At the HSE06 hybrid DFT level, alpha-Ta shows a bulk modulus of 204 GPa. When it is measured, the bulk modulus is 200 GPa (bcc).
At the r²SCAN+rVV10 level, CaGeO3 perovskite [Pnma] shows a bulk modulus of 204 GPa. In experiments on it, the bulk modulus is 198 GPa (perovskite).
According to r2SCAN meta-GGA, cubic Mg2Ge has a bulk modulus of 57 GPa. As measured, it has a bulk modulus of 54.6 GPa (single crystal, from measured single-crystal elastic constants).
At the B3LYP level, rhodochrosite (MnCO3) [R-3c] shows a bulk modulus of 103 GPa. As measured, it has a bulk modulus of 107 GPa (calcite structure, powder, 300 K, high-pressure energy-dispersive XRD).
According to rev-vdW-DF2, NaCl-type LiI has a bulk modulus of 22 GPa. In experiments on it, the bulk modulus is 19.2 GPa.
According to revPBE+D3, zincblende ZnSe [F-43m] has a bulk modulus of 65 GPa. As measured, it has a bulk modulus of 60 GPa (cubic ZnS type, mean cation polyhedral modulus, equals crystal's by symmetry).
At the optB88-vdW level, half-Heusler TiNiSn [F-43m] shows a bulk modulus of 126 GPa. Measurements on it find a bulk modulus of 124.9 GPa.
At the revPBE level, skutterudite RhAs3 shows a bulk modulus of 111 GPa. Experimentally, it has a bulk modulus of 130 GPa (skutterudite).
At the PET-OMAD, Reuss's bound at 300 K, on a structure that the potential relaxed and DFT didn't level, fluorite CdF2 [Fm-3m] shows a bulk modulus of 100 GPa. Experimentally, CdF2 (Fm-3m) has a bulk modulus of 106 GPa.
At the PBE+D3 level, scheelite-type BaMoO4 [I41/a] shows a bulk modulus of 60 GPa. In experiments on it, the bulk modulus is 56 GPa (scheelite, high-pressure synchrotron powder X-ray diffraction).
At the DFT (PBEsol) level, C54 TiSi2 [Fddd] shows a bulk modulus of 154 GPa. Experiment gives it a bulk modulus of 148.9 GPa (single crystal, Hill average of Nakamura's measured elastic constants).
According to revTPSS, YNi2B2C [I4/mmm] has a bulk modulus of 198 GPa. When it is measured, the bulk modulus is 200 GPa (298 K, compression under pressure).